Calculated properties

r2SCAN+rVV10 gives In₂TeSe₂ (I4₁md) a theoretical E_gap of 1.77 eV. an optimally tuned hybrid with spin-orbit coupling gives Ag₂MgGeS₄ (Pc) a theoretical E_gap of 3.12 eV. r2SCAN predicts that Zr₅TiN₆ (C2/m) has a theoretical E_gap of 0.00 eV. r2SCAN gives NaSi3BO8 (P-1) a theoretical E_gap of 6.00 eV. When Sr2CaWO6 (double perovskite, P21/c) is measured, the band gap is 3.51 eV (powder, optical gap quoted from earlier work). HSE06 gives Sr2CaWO6 (I4/m) a theoretical E_gap of 4.55 eV. HSE06 predicts that Sr₂Fe(CN)₂ (Ibam) has a theoretical E_gap of 1.46 eV. HSE06 predicts that zirconium nitride fluoride (ZrNF) (P2₁/c) has a theoretical E_gap of 3.30 eV. HSE06 gives sodium tetracyanoborate (NaBC₄N₄) (Fd3̄m) a theoretical E_gap of 8.21 eV. an optimally tuned hybrid with spin-orbit coupling gives LuZnGaO4 (R3m) a theoretical E_gap of 4.98 eV. HSE06 gives Au₃PSe₂S₂ (Pmn2₁) a theoretical E_gap of 1.46 eV. DD-r2SCANH with spin-orbit coupling gives Mg₂ZnN₂ (I4/mmm) a theoretical E_gap of 1.70 eV. HSE06 predicts that CsBe₄P₃ (P4/mmm) has a theoretical E_gap of 1.41 eV.